{"formula": "rhombohedral AgInTe2", "sg": "R3m", "case": "-1.6% biaxial strain in the (11-20) plane", "xc": "DFT-PBEsol", "mean atomic volume [Å^3/atom]": 26.3, "lab value": "unstrained AgInTe2 (I-42d): volume = 33.02 Å³/atom (diffraction)"}